We ran GGA-PBEsol on Ca2BaP2 (space group P-3m1) (under uniaxial strain of +1.5% in the [11-20] direction) and found that its volume is 29.9 Å^3/atom.

We ran rVV10 on Al2Se2S (space group Cm) and found that its volume is 22.6 Å^3/atom.

When V2AgGa (space group P4/mmm) is calculated with MACE-MPA-0 (machine-learned potential), the volume is 14.8 Å^3/atom.

We ran rMS-RPBEl on YCu4In (space group F-43m) and found that its volume is 15.5 Å^3/atom.

When SrYAgS2Se (space group Cmcm) is calculated with r²SCAN, the volume is 24.4 Å^3/atom.

When Hf3PtZn2 (space group P-3m1) is calculated with GGA-PBEsol, the volume is 17.6 Å^3/atom.

When Sr3SSe2 (space group P-3m1) (under uniaxial strain of -0.5% in the [1-100] direction) is calculated with r²SCAN, the volume is 29.7 Å^3/atom.

When GaAl4N5 (space group Immm) (+3% uniaxial strain along [010]) is calculated with PET-OMat-S (machine-learned potential), the volume is 8.8 Å^3/atom.

We ran HISS on NaLi3Be2Te4 (space group Cm) and found that its volume is 23.1 Å^3/atom.

When WMoSi2C4 (space group P3m1) is calculated with LDA, the volume is 11.2 Å^3/atom.

We ran MACE-MPA-0 (machine-learned potential) on stannite-type CZGSe ((001) plane strained biaxially by -2%) and found that its volume is 22.2 Å^3/atom. When unstrained Cu2ZnGeSe4 (I-42m) is measured, the volume is 21.73 Å³/atom (diffraction).

We ran BEEF-vdW on PdCuV6 (space group Pm-3) and found that its volume is 13.6 Å^3/atom.

We ran r²SCAN on In2ScYN4 (space group I4/mmm) (under 4 GPa pressure) and found that its volume is 12.6 Å^3/atom.

We ran r²SCAN+D3(BJ)-ATM on KNbO3 (space group Amm2) (+0.8% biaxial strain in the (010) plane) and found that its volume is 13.1 Å^3/atom. In the lab, unstrained KNbO3 (Amm2) shows a volume of 12.94 Å³/atom (diffraction).

We ran r²SCAN on cadmium(II) telluride and found that its volume is 35.3 Å^3/atom. Experiment gives CdTe (F-43m) a volume of 34.01 Å³/atom (diffraction).

When C15b Laves phase Cu4SnMg is calculated with PET-OMat-S (machine-learned potential), the volume is 14.7 Å^3/atom.